We ran LAK on a neutral Cd-on-Zn antisite defect (next to 1 S and 3 Se) in CdZn3S3Se in P3m1, No. 156 (32-atom supercell, elemental reference states) (remark: doubtful: it includes the strain energy of another functional's geometry) and found that its E_form is 0.79 eV.

When a neutral Yb vacancy in YbPt2B in P6222 (36-atom cell) is calculated with PBEsol (remark: doubtful: the average over energy may be far from the value at the Fermi level itself, and can even change the other way), the density of states within about 0.4 eV of the Fermi energy is 3.616 states/eV per atom.

We ran HSE06 on As at the Al position in elpasolite Rb2NaAlF6 (substituted fraction x = 1/4) and found that its calculated largest energy gap near the Fermi level is 6.548 eV and its calculated occupied-unoccupied gap is 6.548 eV.

We ran r²SCAN on the (100) surface of Au3Cu in I4/mmm (4.0 Å film) and found that its calculated band gap is 0.00 eV. Experiment gives bulk Au3Cu (ordered L1_2, Pm-3m) a band gap of 0 eV (metallic, no gap).

We ran r²SCAN on Sn at the Sc position in rock-salt scandium monosulfide in Fm-3m, No. 225 (substituted fraction x = 1/16) and found that its substitution energy is 4.69 eV.

We ran r²SCAN on CaY3(10-10) in P63/mmc, No. 194 (thickness t = 12.6 Å) and found that its density of states within about 0.2 eV of the Fermi energy is 1.963 states/eV per atom.

When Pb at the Zn position in zinc-blende ZnS in F-43m, No. 216 (substituted fraction x = 1/16) is calculated with r2SCAN+rVV10, the substitution energy is 2.08 eV.

When Fe at the Ni position (site 1 of 2) in Cs4CdNi3F12 in R-3m, No. 166 (substituted fraction x = 1/6) is calculated with r²SCAN, the total magnetization of the cell is 14 Bohr magnetons and the largest atomic spin magnetic moment is 3.622 Bohr magnetons.

When Ta6CN5 in Amm2, No. 38 is calculated with OFR2 (remark: doubtful: it includes the strain energy of another functional's geometry), the alloy formation enthalpy from the P-62m parent compounds TaN and TaC is -49.77 meV/atom.

When Ag2TlAlS4 in I-4, No. 82 is calculated with PBEsol, the me* is 0.10 m_e.

When a (110) film of RuPdGa2 (slab thickness of about 9 Å) is calculated with PBEsol, the calculated band gap is 0.00 eV.

We ran r²SCAN on Cd at the Al position in beta-aluminum titanate in Cmcm, No. 63 (substituted fraction x = 1/12) and found that its total magnetization of the cell is 1 Bohr magnetons and its largest atomic spin magnetic moment is 0.204 Bohr magnetons.

We ran PBEsol on NaSe in P63/mmc and found that its length of lattice vector a is 4.653 Å, its c lattice constant is 10.52 Å, its density is 3.435 g/cm^3, its average nearest-neighbour interatomic distance is 2.724 Å and its mean shortest distance from Se to any other atom is 2.456 Å. Experiment gives NaSe (P63/mmc) a = 4.685, c = 10.53 Å (X-ray rotation and powder photographs) and a density of 3.35 g/cm³ (Li2O2 type).

When stannite copper cadmium germanium sulfide(100) (thickness t = 8.2 Å) is calculated with PBEsol, the surface energy σ is 0.87 J/m².

When the (100) surface of Nb5V in C2/m (9.7 Å film) is calculated with HSE06, the calculated band gap is 0.00 eV.

We ran r²SCAN on the (100) surface of Fe3Al2 in Fdd2 (6.4 Å film) (remark: doubtful: the cells may differ in a second way, such as a distortion that only some of them made, so their differences needn't come from the stated change) and found that its density of states within about 0.2 eV of the Fermi energy is 0.631 states/eV per atom, its spin polarization near the Fermi level is -35.73 % and its largest atomic spin magnetic moment is 2.708 Bohr magnetons.